Experimentally, TiAl (phase not stated) at ambient pressure has a resistivity of 48.5 μΩ cm (fused sample).
Task: estimate the PBEsol result for γ-TiAl (P4/mmm) (at 15 GPa).
Answer: lowest Γ-point phonon frequency excluding acoustic modes (imaginary reported as negative) 309.9 cm^-1, basal-plane ρe-ph at 300 K 13.94 micro-ohm cm, c-axis electron-phonon resistivity at 300 K 25.90 micro-ohm cm, electron-phonon interaction constant lambda 0.443 and mean free path of electrons at 300 K 5.619 nm

Task: estimate the LDA result for InBSb2 (P-4m2, no. 115).
Answer: Voigt–Reuss–Hill shear modulus 30.22 GPa, Young's modulus E in the Hill approximation 78.97 GPa, single-crystal elastic constant C11 102.3 GPa, single-crystal elastic constant C12 42.46 GPa, single-crystal elastic constant C13 52.15 GPa and single-crystal elastic constant C33 117.6 GPa

When PbMoO4 (I41/a) is measured, the formation enthalpy is -1051.9 kJ/mol, or -1.817 eV/atom (wulfenite, 298.15 K).
Task: estimate the LDA result for wulfenite (PbMoO4) (I41/a).
Answer: formation energy from the elements -2.07 eV/atom

Experiment gives GaP (F-43m) a smallest direct gap of 2.78 eV (zincblende, 300 K).
Task: estimate the GW (G0W0 from PBE) result for 3C-gallium monophosphide.
Answer: calculated lowest direct bandgap 2.760 eV

Q: What does PBEsol give for Al2AsSb (P-4m2, no. 115) (at 1 gigapascals)?
A: The lowest Γ-point phonon frequency excluding acoustic modes (imaginary reported as negative) is 70.44 cm^-1, the directionally averaged lattice thermal conductivity κL at 300 K is 35.48 W m-1 K-1, the basal-plane (⊥ c) lattice thermal conductivity at T = 300 K is 37.41 W m-1 K-1, the c-axis κ_lat at 300 K is 31.64 W m-1 K-1 and the directionally averaged lattice thermal conductivity at 300 K without isotope scattering is 36.09 W m-1 K-1.

Experimentally, unstrained Li (Im-3m) has a plasma energy of 6.4 eV (Drude fit to optical data) and a plasma energy of 6.4 eV (by fitting optical data).
Q: What does PBEsol give for elemental lithium (Im-3m, no. 229) (under biaxial strain of -4.5% in the (001) plane)?
A: The D(E) averaged from about 0.2 eV below to about 0.2 eV above EF is 0.493 states/eV per atom, the average vF is 8.133 10⁵ m/s, the Drude ħω_p (rms average over x, y and z) is 6.669 eV, the Drude ħω_p (ab-plane component) is 6.690 eV, the unscreened plasma frequency along c is 6.628 eV and the ⟨ρλ⟩ (orientational average) is 9.436 10⁻¹⁶ Ω m².

Experimentally, NaF (Fm-3m) has a highest zone-centre phonon of 250.5 cm⁻¹.
Task: estimate the PBE result for rock-salt NaF (Fm-3m) (remark: without LO-TO splitting).
Answer: ω_max(Γ) 226 cm^-1

Task: estimate the PBEsol result for Sn2SbAs (P4/mmm, no. 123).
Answer: volume 25.9 A^3/atom

Task: estimate the PBEsol result for AuIn2 (Fm-3m) (+0.5% uniaxial strain along [001]).
Answer: D(E) averaged from about 0.2 eV below to about 0.2 eV above EF 0.343 states/eV per atom, average vF 11.56 10⁵ m/s, Drude ħω_p (rms average over x, y and z) 7.369 eV, Drude ħω_p (ab-plane component) 7.343 eV, unscreened plasma frequency along c 7.420 eV and ⟨ρλ⟩ (orientational average) 11.19 10⁻¹⁶ Ω m²

Task: estimate the PET-OMAD-S (machine-learned potential) result for HfZrC2 (P4/mmm).
Answer: Voigt–Reuss–Hill shear modulus 147.3 GPa, Young's modulus E in the Hill approximation 362.7 GPa, largest normal-mode wavenumber at the simulation cell's Brillouin-zone center 547.7 cm^-1, ZrC–HfC mixing energy (Fm-3m endmembers as reference) 4.357 meV atom⁻¹, Hill-averaged Poisson ratio 0.231 and longitudinal wave velocity of the polycrystalline aggregate 6.565 km/s

Measurements on NbN (P-6m2) find a volume of 10.44 Å³/atom (diffraction).
Q: What does PBE give for WC-type niobium(III) nitride?
A: The volume is 10.9 A^3/atom.

Experiment gives CaCu2Si2 (I4/mmm) a volume of 16.32 Å³/atom (diffraction).
Q: What does PBEsol give for CaCu2Si2 (I4/mmm)?
A: The volume is 15.7 A^3/atom.

Q: What does PET-OMat-S+D3(BJ) (machine-learned potential) give for Sc2GaN3 (Immm, no. 71)?
A: The formation energy from the elements is -1.44 eV/atom.

Experiment gives NaCl (Fm-3m) a highest zone-centre phonon of 164 cm⁻¹ (film, far-infrared transmission).
Task: estimate the PBE result for B1 common salt (remark: without LO-TO splitting).
Answer: ω_max(Γ) 152 cm^-1

In the lab, RuGa (Pm-3m) shows a volume of 13.64 Å³/atom (diffraction).
Task: estimate the LDA result for CsCl-type RuGa.
Answer: volume 13.1 A^3/atom

Q: What does PBE give for sodium antimony hexafluoride (Fm-3m, no. 225)?
A: The calculated lowest direct bandgap is 5.276 eV.

Task: estimate the LDA result for Li2ClF (P4/mmm, no. 123).
Answer: calculated band gap 6.10 eV

When CdTe (F-43m) is measured, the volume is 34.01 Å³/atom (diffraction).
Task: estimate the PBE result for wurtzite cadmium(II) telluride.
Answer: volume 36.2 A^3/atom

Task: estimate the PBE result for sudburyite (palladium monoantimonide) (remark: doubtful).
Answer: D(E) averaged from about 0.2 eV below to about 0.2 eV above EF 0.477 states/eV per atom and average vF 7.558 10⁵ m/s

Experiment gives Ta2Si (I4/mcm) a formation enthalpy of -127 kJ/mol (298 K).
Q: What does PBEsol give for Ta2Si (P-3m1)?
A: The formation energy from the elements is -0.02 eV/atom.

Q: What does PBEsol give for CuAu-I ordered InGaAs2 (P-4m2)?
A: The volume is 25.4 A^3/atom.

Experimentally, AgBr (rock-salt, Fm-3m) at ambient pressure has a band gap of 2.7 eV.
Task: estimate the PBEsol result for bromargyrite (silver monobromide) (at 2 gigapascals).
Answer: calculated band gap 0.50 eV

Experiment gives Pd (Fm-3m) a volume of 14.75 Å³/atom (diffraction).
Task: estimate the EAM (force field) result for face-centered cubic palladium.
Answer: volume 14.7 A^3/atom

Task: estimate the PBEsol result for TaTiC (P3m1, no. 156).
Answer: lowest Γ-point phonon frequency excluding acoustic modes (imaginary reported as negative) 169.1 cm^-1

Task: estimate the PBEsol on HSE06 bands+SOC result for GeSiC2 (P-4m2, no. 115) (remark: doubtful).
Answer: electron mobility averaged over all directions at 300 K 1332 cm²/Vs, ab-plane electron mobility μe at T = 300 K 1004 cm²/Vs, μn (⊥ stress, avg., 300 K) 1004 cm²/Vs, one-third of the trace of the hole mobility tensor at 300 K 375.6 cm²/Vs, mobility of holes parallel to the basal plane at T = 300 K 379.1 cm²/Vs and μh along c at 300 K 368.6 cm²/Vs

Task: estimate the HSE06 result for KCuTe (P4/nmm, no. 129).
Answer: calculated lowest direct bandgap 1.815 eV

Q: What does PBEsol give for AgZnPS4 (I-4, no. 82)?
A: The Debye characteristic temperature from elastic data is 262.6 K.

Experimentally, Au (Fm-3m) has a volume of 16.96 Å³/atom (diffraction).
Task: estimate the PET-OMat-S (machine-learned potential) result for gold (Fm-3m, no. 225).
Answer: volume 17.9 A^3/atom

Task: estimate the PET-OMat-S (machine-learned potential) result for Ga2AlSb3 (I-4m2, no. 119).
Answer: lowest Γ-point phonon frequency excluding acoustic modes (imaginary reported as negative) 56.99 cm^-1, directionally averaged lattice thermal conductivity κL at 300 K 27.22 W m-1 K-1, basal-plane (⊥ c) lattice thermal conductivity at T = 300 K 29.83 W m-1 K-1 and directionally averaged lattice thermal conductivity at 300 K without isotope scattering 27.65 W m-1 K-1

Task: estimate the PBEsol result for C54 TiSi2 (Fddd) (+0.75% uniaxial strain along [010]).
Answer: d_max from Ti to its first coordination shell 2.771 Å and ⟨ε⊥⟩ -0.044 %

Q: What does WC give for InGaAlSb3 (Imm2, no. 44)?
A: The calculated lowest direct bandgap is 0.207 eV.

Q: What does PBEsol give for SiGe (Pmma, no. 51)?
A: The S-wave velocity of the polycrystalline material is 3.784 km/s and the Debye characteristic temperature from elastic data is 449.7 K.